DFT results

Formula & Symmetry & Case & Method & Volume [Å³ per atom] & measured \\
\hline
Pb5Se4Te & C2/m & -0.75% uniaxial strain along [001] & GFN1-xTB (tight binding) & 26.7 & - \\
NaCdAs & P-6m2, No. 187 & - & mBEEF & 25.9 & NaCdAs (Pnma): volume 22.71 Å³/atom (diffraction) \\